Calculated properties

Calculations on ScZn10Al2 (Immm) with r2SCAN+rVV10 yield an E_form of -0.14 eV atom⁻¹.
Calculations on GeO4Ti (Pmmm, No. 47) with r²SCAN yield an E_form of -2.55 eV atom⁻¹.
With r²SCAN, we obtain for Ca3InH (calcium indium hydride) (Pm-3m, No. 221) an E_form of -0.44 eV atom⁻¹.
With r2SCAN+rVV10, we obtain for BaNb3O6 (barium niobium oxide) (P-62m, No. 189) an E_form of -2.90 eV atom⁻¹.
With r2SCAN+rVV10, we obtain for galena (PbS) (Fm-3m) an E_form of -0.67 eV atom⁻¹. Experiment gives it a formation enthalpy of -98.3 kJ/mol (galena, 298.15 K).
With r2SCAN+rVV10, we obtain for Hg2O12S3Zn2 (C2/c, No. 15) an E_form of -1.37 eV atom⁻¹.
Calculations on RbAu(SeO4)2 (C2/m) with r2SCAN+rVV10 yield an E_form of -0.83 eV atom⁻¹.
Calculations on Pb2BiO2 (lead bismuth oxide) (P21/m, No. 11) with rev-vdW-DF2 yield an E_form of -0.92 eV atom⁻¹.
With r²SCAN, we obtain for LiTaOF4 (C2) an E_form of -3.38 eV atom⁻¹.
Calculations on NaAuTe (sodium gold telluride) (Cmme, No. 67) with r2SCAN+rVV10 yield an E_form of -0.54 eV atom⁻¹.
With GGA-PBEsol, we obtain for SrCa8P (strontium calcium phosphide) (P-3m1, No. 164) an E_form of -0.24 eV atom⁻¹.
With r²SCAN, we obtain for Sr2SiSe3S (P21) an E_form of -1.67 eV atom⁻¹.
With r²SCAN, we obtain for AuSbTe (C2/m, No. 12) an E_form of -0.10 eV atom⁻¹.
Calculations on tetragonal YC2 (I4/mmm) with r²SCAN yield an E_form of -0.36 eV atom⁻¹. Measurements on it find a formation enthalpy of -26 kcal/mol (298.15 K).
With r²SCAN, we obtain for epsilon-Ag3Sn an E_form of 0.02 eV atom⁻¹. As measured, Ag3Sn (Pmmn) has a formation enthalpy of -18.8 kJ/mol (extrapolated from measurements at 327 to 427 K, at 298 K, by electromotive force measurements).
Calculations on delta-H2Ti with r²SCAN yield an E_form of -0.54 eV atom⁻¹. As measured, it has a formation enthalpy of -130.3 kJ/mol (reaction calorimetry with H2 gas at 323 K).
Calculations on Sr2IrH6 (strontium iridium hydride) (Fm-3m, No. 225) with r²SCAN yield an E_form of -0.68 eV atom⁻¹.
Calculations on Mg2CoH6 (magnesium cobalt hydride) (Fm-3m, No. 225) with GGA-PBE yield an E_form of -0.20 eV atom⁻¹.
Calculations on CsLi4Cl5 (Cmmm) with r²SCAN yield an E_form of -2.09 eV atom⁻¹.
With r²SCAN, we obtain for PbZn17Sn2S17 (lead zinc tin sulfide) (P3m1, No. 156) an E_form of -0.87 eV atom⁻¹.
With r2SCAN+rVV10, we obtain for WReTe2 (tungsten rhenium telluride) (Cm, No. 8) an E_form of -0.07 eV atom⁻¹.
With r2SCAN+rVV10, we obtain for MnAgAs (manganese silver arsenide) (P4/nmm, No. 129) an E_form of -0.20 eV atom⁻¹.
With r²SCAN, we obtain for TmPd2Si2 (thulium palladium silicide) (I4/mmm, No. 139) an E_form of -0.95 eV atom⁻¹.
Calculations on NaLi3WO5 (sodium lithium tungsten oxide) (P21, No. 4) with r²SCAN yield an E_form of -2.29 eV atom⁻¹.
With r²SCAN, we obtain for intermetallic YbGaSn (P63/mmc, No. 194) an E_form of -0.60 eV atom⁻¹.
With r²SCAN, we obtain for La2O4STi (Imm2, No. 44) an E_form of -3.28 eV atom⁻¹.
With r²SCAN, we obtain for Mg3Pt3SnSb2 (magnesium platinum tin antimonide) (Imm2, No. 44) an E_form of -0.77 eV atom⁻¹.
With r²SCAN, we obtain for F6KO5Ta3 (R32, No. 155) an E_form of -3.31 eV atom⁻¹.
With r²SCAN, we obtain for Li7Sn3 (P21/m) an E_form of -0.43 eV atom⁻¹.
Calculations on LiMgPtAs (lithium magnesium platinum arsenide) (F-43m, No. 216) with r²SCAN yield an E_form of -0.63 eV atom⁻¹.
Calculations on Br2Ge3Se2 (Cm, No. 8) with r2SCAN+rVV10 yield an E_form of -0.33 eV atom⁻¹.
With r²SCAN, we obtain for Ca5ZnTi6O18 (P3) an E_form of -3.29 eV atom⁻¹.